Within DFT (PBEsol), orthorhombic ordered Si0.5Sn0.5 (Pmma, No. 51) ((001) in-plane biaxial strain of -2.4%) is found to have a first-shell Si bond distance (max.) of 2.567 Å and an out-of-plane strain normal to (001) of 2.070 %. Within HSE06@PBE, trigonal ordered GaP0.5As0.5 (P3m1, No. 156) (external pressure of 3 GPa) is found to have a calculated band gap of 1.74 eV. Experiment gives GaP0.5As0.5 (alloy, F-43m) at ambient pressure a band gap of 2.0 eV (300 K). Within DFT-LDA, ilmenite ZnSnO3 ((0001) in-plane biaxial strain of +2%) is found to have an average electron effective mass of 0.16 m₀. monoclinic Ga5P2AsSb2 (Cm, No. 8) (under uniaxial strain of -4.5% in the [001] direction) was studied in HSE06@PBE, where its calculated min. direct gap equals 0.952 eV.